{"compound": "trigonal BaRe2O8 (barium perrhenate)", "space_group": "P-3m1, no. 164", "method": "r2SCAN meta-GGA", "remark": "without LO-TO splitting", "ω_max(Γ) [cm^-1]": 1020}
{"compound": "YCoBC", "space_group": "P4/nmm", "method": "r2SCAN meta-GGA", "calculated Eg [eV]": 0.00}
{"compound": "Na5SbS4Cl2", "space_group": "Amm2", "method": "r²SCAN+rVV10", "ΔHf [eV atom⁻¹]": -1.31}
{"compound": "Cs2O", "space_group": "P-31m", "measured": "Cs2O (R-3m): volume = 33.10 Å³/atom (diffraction)", "method": "r²SCAN+rVV10", "volume [Å^3/atom]": 32.0}
{"compound": "orthorhombic LiNbO3 (lithium metaniobate)", "space_group": "Pna2_1, no. 33", "measured": "LiNbO3 (hexagonal, R3c): formation enthalpy = -1365.2 kJ/mol (298 K)", "method": "r2SCAN meta-GGA", "ΔHf [eV atom⁻¹]": -2.77}
{"compound": "trigonal MgSrSbH", "space_group": "P3m1, no. 156", "method": "r2SCAN meta-GGA", "hydrostatic piezoelectric charge coefficient [pC/N]": 25.2, "algebraically smallest principal piezoelectric strain constant under a polar-axis field [pC/N]": -6.9, "highest shear piezoelectric constant d of any crystal cut [pC/N]": 40.0, "highest piezoelectric coupling k² for thickness-shear vibration [%]": 17.2}
{"compound": "orthorhombic KBr3 (potassium tribromide)", "space_group": "Pnnm, no. 58", "method": "r²SCAN+rVV10", "crystal density [g/cm³]": 3.46, "formation energy with respect to competing phases [meV per atom]": 15, "E_coh [eV atom⁻¹]": 2.36}
{"compound": "hexagonal AlTi2B2", "space_group": "P-6m2, no. 187", "system": "compare: mixture", "method": "PBEsol against the same mixture", "formation energy with respect to competing phases (PBEsol) [meV per atom]": 13}
{"compound": "orthorhombic Ni2MoB", "space_group": "Cmcm, no. 63", "method": "a learned potential, quasi-harmonic to first order, on a structure that the potential relaxed and DFT didn't", "direction-averaged linear CTE at room temperature (MLIP) [ppm/°C]": 8.1, "average coefficient of linear thermal expansion between 300 and 1000 K from a machine-learned interatomic potential [ppm/°C]": 9.1, "thermodynamic Grüneisen parameter at room temperature computed with a machine-learned interatomic potential": 1.89, "thermal pressure coefficient αK_T at room temperature (MLIP) [MPa/K]": 6.41, "linear thermal expansion coefficient along the a axis at room temperature from a machine-learning potential [ppm/°C]": -4.8, "b-axis CTE at room temperature (ML potential) [ppm/°C]": 13.8}
{"compound": "rhombohedral CaZr(BO3)2 (calcium zirconium borate)", "space_group": "R-3, no. 148", "method": "r2SCAN meta-GGA", "electronic dielectric permittivity εel (r2SCAN meta-GGA)": 3.29}
{"compound": "trigonal TeO2 (tellurium(IV) oxide)", "space_group": "P3_221, no. 154", "measured": "TeO2 (alpha-TeO2 tetragonal, P41212): highest zone-centre phonon = 784 cm⁻¹ (single crystal, polarized Raman)", "method": "r2SCAN meta-GGA", "remark": "without LO-TO splitting", "ω_max(Γ) [cm^-1]": 770}
{"compound": "trigonal AcLaI2", "space_group": "P-3m1, no. 164", "method": "r²SCAN+rVV10", "calculated Eg [eV]": 0.00}
{"compound": "YHI", "space_group": "R-3m", "method": "r²SCAN+rVV10", "ΔHf [eV atom⁻¹]": -1.20}
{"compound": "CaPbBr4", "space_group": "Fdd2", "method": "r²SCAN, averaged at 300 K", "direction-averaged hole mass [m_0]": 2.24}
{"compound": "cubic AlTcSc2", "space_group": "Fm-3m, no. 225", "method": "r2SCAN meta-GGA", "crystal density [g/cm³]": 4.96, "formation energy with respect to competing phases [meV per atom]": 33, "E_coh [eV atom⁻¹]": 4.87, "DOS at EF [per eV per atom]": 0.49}
{"compound": "monoclinic LiAl(SO4)2 (lithium aluminium sulfate)", "space_group": "C2/m, no. 12", "method": "r2SCAN meta-GGA", "volume [Å^3/atom]": 10.8}
{"compound": "Ca2YS3", "space_group": "P-3m1", "method": "r²SCAN, for the best-conducting or the mean polarisation", "interband onset energy (interband ε₂ = 1, best-conducting or average polarisation) [eV]": 0.96, "lowest plasmon resonance energy (max-conductivity or avg. polarization) [eV]": 1.91}
{"compound": "Ta(TeO3)2Cl", "space_group": "R-3m", "method": "r²SCAN+rVV10", "ΔHf [eV atom⁻¹]": -1.78}
{"compound": "rhombohedral TlSbPo2", "space_group": "R-3m, no. 166", "method": "r²SCAN with spin-orbit coupling", "Eg (r2SCAN+SOC) [eV]": 0.00, "topologically nontrivial band gap (r2SCAN) [eV]": 0.00}
{"compound": "tetragonal MgSr2O2Cl2", "space_group": "I4/mmm, no. 139", "method": "r²SCAN+rVV10", "splitting between the top two valence bands at the VBM [eV]": 0.50, "minimum energy separation to the next conduction band for states near the CBM [eV]": 0.67, "minimum energy spacing between the highest and second-highest valence bands near the band edge [eV]": 0.49, "absolute CBM offset between spin channels [eV]": 0.00, "abs(Ev↑ − Ev↓) [eV]": 0.00, "average effective mass of the heavier carrier [m_0]": 1.81}
{"compound": "orthorhombic Pd2Ca3H7", "space_group": "Immm, no. 71", "method": "r²SCAN+rVV10", "ΔHf [eV atom⁻¹]": -0.59}
{"compound": "trigonal GaBr (gallium monobromide)", "space_group": "P-3m1, no. 164", "method": "r²SCAN+rVV10", "volume [Å^3/atom]": 28.8}
{"compound": "cubic MgRa2Cl6", "space_group": "Fm-3m, no. 225", "system": "gap: HSE06, wavelength: 589, thickness: 500", "method": "r²SCAN+rVV10 with independent particles and HSE06's gap", "independent-particle electronic dielectric constant": 3.27}
{"compound": "tetragonal YSbTe", "space_group": "P4/nmm, no. 129", "method": "rev-vdW-DF2", "volume [Å^3/atom]": 27.9}
{"compound": "VFeIrBe", "space_group": "F-43m", "method": "r2SCAN meta-GGA", "volume [Å^3/atom]": 11.3}
{"compound": "hexagonal Cd2HgMg6", "space_group": "P-62m, no. 189", "method": "r2SCAN meta-GGA", "calculated Eg [eV]": 0.00}
{"compound": "tetragonal GaAsO4 (gallium(III) arsenate)", "space_group": "I-4, no. 82", "measured": "GaAsO4 (hexagonal, P3121): density = 4.2 g/cm³", "method": "HSE06 hybrid DFT", "calculated minimum direct band gap [eV]": 5.99, "crystal density [g/cm³]": 3.43, "formation energy with respect to competing phases [meV per atom]": -88}
{"compound": "cubic TlLa3O", "space_group": "Pm-3m, no. 221", "method": "anisotropic Eliashberg theory in PBEsol", "anisotropic Eliashberg Tc [K]": 0.0}
{"compound": "hexagonal Hg3Yb", "space_group": "P6_3/mmc, no. 194", "method": "DFT (PBEsol)", "electron-phonon resistivity at room temperature along the direction of highest conductivity [μΩ-cm]": 17.08, "ρ_max/ρ_min over crystal directions": 1.04, "phonon-limited electrical resistivity at 77 K from the Ziman formula [μΩ-cm]": 4.08, "phonon-limited (1/ρ)(dρ/dT) at room temperature [% per K]": 0.34, "τ_Drude(300 K) [fs]": 10.3, "unscreened plasma energy ħω_p calculated with the PBEsol functional [eV]": 5.24}
{"compound": "monoclinic ScHgKSe3", "space_group": "P2_1/m, no. 11", "method": "r²SCAN+rVV10", "calculated minimum direct band gap [eV]": 1.73}
{"compound": "hexagonal Cu5NaS3", "space_group": "P6_322, no. 182", "method": "r2SCAN meta-GGA", "crystal density [g/cm³]": 4.98, "formation energy with respect to competing phases [meV per atom]": -13, "DOS at EF [per eV per atom]": 0.06}
{"compound": "triclinic TiCa4N4", "space_group": "P-1, no. 2", "method": "r²SCAN with independent particles and HSE06's gap, at long wavelengths", "long-wavelength birefringence in the independent-particle approximation": 0.061, "zero-frequency IPA refractive index n(0)": 2.36}